With GGA-PBEsol, we obtain for Mn2Fe (C2/c) a formation energy of -0.07 eV per atom.
Calculations on TiHfGa6 (P4/mmm) with HSE yield a formation energy of -0.36 eV per atom.
Calculations on Hf2Zr2Se3S2Te3 (Pm) with HSE06+D3(BJ) yield a formation energy of -1.41 eV per atom.
With LDA, we obtain for BaSnF6 (R-3) a formation energy of -3.39 eV per atom.
With r²SCAN+D3(BJ), we obtain for aluminium monotelluride (AlTe) (Fm-3m) a formation energy of -0.21 eV per atom.
Calculations on Pd2In (R3m) with BEEF-vdW yield a formation energy of -0.24 eV per atom. In the lab, Pd2In (Pnma) shows a formation enthalpy of -181.2 kJ/mol (powder, 320 K, liquid-tin solution calorimetry).
With r²SCAN+D3(BJ), we obtain for Cs4Na2AsP (P-6m2) (remark: doubtful: it includes the strain energy of another functional's geometry) a formation energy of -0.43 eV per atom.
Calculations on InGeS3 (P-31m) with BEEF-vdW yield a formation energy of -0.48 eV per atom.